According to N12, Ag2CuFr3Sb2 [C2/m, No. 12] (remark: doubtful: the cell and its end members may not have kept one structure) has a ΔE_mix vs. R-3m Fr3Ag3Sb2 and R-3m Fr3Cu3Sb2 of 0.369 meV/atom. At the hybrid DFT (HSE06) level, rubidium incorporated on the cesium sublattice (Rb_Cs) in double perovskite CeCl6Cs2Na (1 in 8) (remark: doubtful) shows a calculated largest gap near EF of 4.811 eV. When CeCl6Cs2Na (Fm-3m) is measured, the optical gap is 3.52 eV (nanostructure, UV-vis absorption). At the DFT (PBEsol) level, NbPd14Zn [P4/mmm, No. 123] shows an electronic density of states near the Fermi level (within about 0.4 eV) of 1.025 states/eV per atom. According to vdW-DF2, GdPtSi [I41md, No. 109] has a magnetic moment of 2.35 μB/atom.